First-principles data

rhombohedral AlHf₂C in #160 by HSE03 => theoretical VBM–CBM gap 0.0 eV
Ba3La4O9 in R-3 by DFT-PBEsol => incompressibility 96 GPa
trigonal Pb₂GeSSe₅ in #156, keeping the Sn₂GeSSe₅ lattice by r²SCAN+rVV10 => near-Fermi-level density of states (DOS, window half-width ≈ 0.2 eV) 0.266 states/eV per atom
tetragonal Ga₂Se₂Te in #109, uniaxial strain ∥ [001]: +1% by DFT (LDA) => atomic volume 28 Å³ per atom [experiment: unstrained Ga2Se2Te (I41md): volume 28.26 Å³/atom (diffraction)]
LuNi4Ge in F-43m by DFT-HSE06 => atomic volume 13 Å³ per atom
tetragonal Al₂CuAgTe₄ in #121 by DFT (LDA) => incompressibility 58 GPa
BeCdSeTe in I212121 by DFT-PBEsol => theoretical Eg^dir 1.343 eV
rhombohedral ordered AlTe₀.₅S₀.₅ in #160 by PET-OMat-S (machine-learned potential) (remark: doubtful: it relaxed to a cell whose proportions differ from the given one's by over 8%) => incompressibility 17 GPa
monoclinic ordered W₀.₇₅Mo₀.₂₅SO in #6, -3% [100] uniaxial strain, lateral dimensions fixed by HISS => theoretical VBM–CBM gap 1.7 eV
MgCdO2 in Pmmn by DFT-PBEsol => polycrystalline shear wave velocity 3.400 km s⁻¹, Debye temperature from elastic wave velocities 503.7 K
tetragonal NiCaSi in #129 by DFT-PBEsol (remark: without LO-TO splitting) => highest phonon wavenumber at q = 0 (without LO–TO splitting) 336 1/cm
BeZn5SSe5 in Pm by DFT (LDA) => hole effective mass mh* harmonically averaged over directions 0.267 m₀
orthorhombic Sn₃FeTi₂ in #65 by DFT-r2SCAN (remark: not the ground state; doubtful) => lowest Γ-point phonon frequency excluding acoustic modes (imaginary reported as negative) 82.27 1/cm
tetragonal Zn₂Ni₂Ca in #139 by PET-OMat-S (machine-learned potential) => C44 34.30 GPa, ν_VRH 0.354, polycrystalline longitudinal sound velocity 4.479 km s⁻¹, polycrystalline shear wave velocity 2.130 km s⁻¹, Debye temperature from elastic wave velocities 279.4 K
tetragonal GaCuNi₂ in #123 by OFR2 (remark: doubtful) => avg. Fermi velocity vF 3.790 10⁵ m/s
orthorhombic Ga₃AgSc₂ in #25, at p = 8 GPa by DFT-r2SCAN => lattice constant a 3.105 Å, b-axis length 4.326 Å, lattice parameter c 7.450 Å, volumetric mass density 6.753 g/cm^3, average nearest-neighbor distance ⟨dNN⟩ 2.608 Å, relative change in volume ΔV/V0 -7.304 %
monoclinic Ni₅V in #12 by r²SCAN+rVV10 => near-Fermi-level density of states (DOS, window half-width ≈ 0.2 eV) 0.988 states/eV per atom
trigonal AlCo₂Ge₂ in #164 by DFT (LDA) => atomic volume 13 Å³ per atom
Rn in P63/mmc, at 3 GPa by r²SCAN+D3(BJ) => atomic volume 48 Å³ per atom
Ba2CaRuO6 in I4/m by DFT-PBEsol (remark: not the ground state) => near-Fermi-level density of states (DOS, window half-width ≈ 0.2 eV) 0.528 states/eV per atom, spin polarization near the Fermi level 80.58 %, VRH shear modulus G 40.81 GPa, Young's modulus (Voigt–Reuss–Hill average) 110.1 GPa, C11 192.1 GPa, C12 94.71 GPa
trigonal SnInSb in #156, uniaxial strain ∥ [0001]: -0.75% by DFT-PBEsol => atomic volume 28 Å³ per atom
rhombohedral ordered Hg₀.₂Cd₀.₈Se₀.₄Te₀.₆ in #160 by DFT-r2SCAN => E_f -0.5 eV per atom
tetragonal InCuMg₂S₄ in #121 by DFT-PBEsol (remark: doubtful) => hole effective mass mh* harmonically averaged over directions 0.582 m₀
Zr2AgAs4 in P-4m2 by PET-OMat-S (machine-learned potential) => VRH shear modulus G 40.86 GPa, Young's modulus (Voigt–Reuss–Hill average) 106.6 GPa, C11 157.1 GPa, C12 84.11 GPa, C13 61.09 GPa, C33 112.6 GPa